{"formula": "Ni₃Ag₆InSb", "sg": "Cm", "xc": "HSEsol", "V/N [A^3/atom]": 15.7}
{"formula": "Na₄LiSbO₅", "sg": "Cm", "xc": "HSE", "V/N [A^3/atom]": 12.8}
{"formula": "GeSb₂Te₄", "sg": "R3m", "xc": "rev-vdW-DF2", "V/N [A^3/atom]": 31.2}
{"formula": "Ti₆CuTe₂", "sg": "P6̄2m", "xc": "HSE", "V/N [A^3/atom]": 17.4}
{"formula": "ZrS", "sg": "I41md", "measured": "ZrS (P4/nmm): volume 19.88 Å³/atom (diffraction)", "xc": "r²SCAN+SOC", "V/N [A^3/atom]": 17.9}
{"formula": "Cd2SnS2Se", "sg": "P3m1", "xc": "PET-OMat-S (machine-learned potential)", "V/N [A^3/atom]": 23.2}
{"formula": "AgPd₃Zn₂Si₄", "sg": "C2", "xc": "HSE12", "V/N [A^3/atom]": 16.4}
{"formula": "CrRh2", "sg": "P-62m", "xc": "r²SCAN", "V/N [A^3/atom]": 13.0}
{"formula": "NbTi2Mo2S10", "sg": "Cm", "xc": "r²SCAN+D3(BJ)", "V/N [A^3/atom]": 18.5}
{"formula": "ordered HfS₁.₅Se₀.₅", "sg": "P2₁/m", "xc": "HSE06+D3", "V/N [A^3/atom]": 23.5}
{"formula": "Al₂MoO₆", "sg": "P4₂/mnm", "xc": "MACE-MPA-0+D3(BJ) (machine-learned potential)", "V/N [A^3/atom]": 9.8}
{"formula": "Sr₆ZnBi₂", "sg": "P6̄2m", "xc": "MACE-MPA-0 (machine-learned potential)", "V/N [A^3/atom]": 38.6}
{"formula": "PdFe₆", "sg": "C2/m", "xc": "EAM (force field)", "V/N [A^3/atom]": 12.0}
{"formula": "La₈IrRuZn₆", "sg": "Cmmm", "xc": "GGA-PBEsol", "V/N [A^3/atom]": 24.2}
{"formula": "Sc₆Ru₅Sn", "sg": "Immm", "xc": "r²SCAN+D3(BJ)", "V/N [A^3/atom]": 16.9}
{"formula": "Y₃Cu₂Au", "sg": "P4/mmm", "xc": "HSE", "V/N [A^3/atom]": 22.0}
{"formula": "Ba₂Ag₄BiAs₃", "sg": "P4̄m2", "xc": "r²SCAN", "V/N [A^3/atom]": 24.8}
{"formula": "Ca₄Au₃Zn", "sg": "Pmm2", "xc": "r²SCAN+rVV10", "V/N [A^3/atom]": 25.0}
{"formula": "YMn₂Ge₂", "sg": "I4/mmm", "xc": "GGA-PBEsol", "V/N [A^3/atom]": 16.1}
{"formula": "Ag2HgGeS3Te", "sg": "Cm", "xc": "GGA-PBEsol", "V/N [A^3/atom]": 24.2}
{"formula": "Nb₄W₅", "sg": "I4/mmm", "xc": "PET-OMat-S (machine-learned potential)", "V/N [A^3/atom]": 17.0}
{"formula": "ZrTaAu₈", "sg": "Cmmm", "xc": "rev-vdW-DF2", "V/N [A^3/atom]": 17.9}
{"formula": "Ba5As2", "sg": "C2/c", "xc": "GGA-PBEsol", "V/N [A^3/atom]": 40.0}
{"formula": "Ag₃AlGa₂S₆", "sg": "P31m", "xc": "TPSS", "remark": "doubtful: this method may have relaxed the cell to another structure than the given one", "V/N [A^3/atom]": 19.0}
{"formula": "BaSr₃In₄P₄", "sg": "I4mm", "xc": "GGA-PBEsol", "V/N [A^3/atom]": 28.7}
{"formula": "Cu2Bi2O2SSe", "sg": "P4mm", "xc": "r²SCAN+D3(BJ)", "V/N [A^3/atom]": 16.4}
{"formula": "Al5Ga3N4P4", "sg": "P1", "xc": "r²SCAN", "V/N [A^3/atom]": 15.0}
{"formula": "MnFe5Pt2Ni8", "sg": "P1", "xc": "r²SCAN", "V/N [A^3/atom]": 11.8}
{"formula": "CoPdNi₃", "sg": "Cm", "xc": "PET-OMat-S (machine-learned potential)", "V/N [A^3/atom]": 11.8}
{"formula": "Zr4PdAu", "sg": "P4/mmm", "xc": "PET-MAD-S 1.6 (machine-learned potential)", "V/N [A^3/atom]": 20.6}
{"formula": "Co₃PdNi₂", "sg": "P4/mmm", "xc": "GGA-PBEsol", "V/N [A^3/atom]": 11.2}
{"formula": "FeCr₂S₄", "sg": "C2/m", "measured": "FeCr2S4 (Fd-3m): volume 17.85 Å³/atom (diffraction)", "xc": "GGA-PBEsol", "V/N [A^3/atom]": 12.9}